First-principles data

LAK predicts that VTaCB [P-6m2] has a calculated band gap of 0.00 eV.
evGW0@r2SCAN gives scheelite-type ScVO<sub>4</sub> (+1.5% biaxial strain in the (001) plane, other dimensions held) a calculated band gap of 4.54 eV. When unstrained ScVO4 (I41/amd) is measured, the optical gap is 3.49 eV (77 K, lowest band of the luminescence excitation spectrum).
PBEsol gives Hf<sub>3</sub>Sn [Pm-3n] (on the lattice of Nb3Sn) a calculated band gap of 0.00 eV.
r2SCAN0 gives ScNbO<sub>4</sub> [I4<sub>1</sub>/amd] (on the lattice of ScVO4) a calculated band gap of 6.39 eV. When unstrained ScNbO4 (monoclinic wolframite-type, P2/c) is measured, the band gap is 4.8 eV (powder, UV-vis diffuse reflectance).